DFT results

[HSE06+D3(BJ)] Bi4SSe3Te2 [R3m, No. 160]: calculated E_g = 0.88 eV
[LAK] WTiSi2 [P4mm, No. 99], constrained to the WMoSi2 lattice: density of states within about 0.2 eV of the Fermi energy = 0.446 states/eV per atom, ⟨v_F⟩ = 5.352 10⁵ m/s
[optB88-vdW] Hf3Te2 [I4/mmm]: calculated E_g = 0.00 eV
[DFT-HSE06] stannite-type Cu2ZnSiTe4, at 3 gigapascals: calculated minimum direct band gap = 1.295 eV; vs experiment: Cu2ZnSiTe4 (tetragonal, I-42m) at ambient pressure: band gap 1.47 eV
[DFT-HSE06] LiSr2PO [P4/mmm]: ΔE_f = -1.69 eV atom⁻¹
[HSE12s] Cs2RuBr2Cl4 [I4/mmm, No. 139]: maximum site-projected spin moment = 1.754 μ_B
[MS2] AgCu2I4 [I-4, No. 82]: density of states within about 0.2 eV of the Fermi energy = 0.801 states/eV per atom
[MACE-MPA-0 (machine-learned potential)] A15 Nb3Ir: average volume per atom = 17.4 Å3/atom; vs experiment: volume 16.89 Å³/atom (diffraction)
[DFT-r2SCAN] Ti2MoC2Si [P63mc, No. 186]: density of states within about 0.4 eV of the Fermi energy = 0.345 states/eV per atom
[DFT-r2SCAN] LaCu2Ga2 [I4/mmm, No. 139]: density of states within about 0.2 eV of the Fermi energy = 0.548 states/eV per atom
[DFT-r2SCAN] AgAu3Sn [Cm]: calculated E_g = 0.00 eV
[rVV10] PtTe5 [Cmmm, No. 65], at 4.5 gigapascals: average volume per atom = 28.4 Å3/atom